{"formula": "wurtzite gallium arsenide", "experiment": "GaAs (F-43m): Poisson's ratio 0.244 (isotropic average of measured elastic constants), Knoop hardness 7.35 GPa (Knoop microindentation), longitudinal speed of sound 5.24 km/s, transverse speed of sound 3.35 km/s (300 K), Debye temperature 344 K (0 K)", "xc": "GFN1-xTB (tight binding)", "second-order elastic constant C44 [GPa]": 24.21, "Poisson's ratio (Hill)": 0.273, "theoretical Vickers hardness (Hv, empirical model) [GPa]": 4.498, "aggregate compressional wave velocity VP [km s⁻¹]": 4.372, "speed of sound (shear waves, polycrystal) [km s⁻¹]": 2.444, "elastic-constant Debye temperature TD [K]": 280.5}
{"formula": "FeRhO4", "case": "isolated sheet", "xc": "DFT-PBE", "work function φ [eV]": 7.16}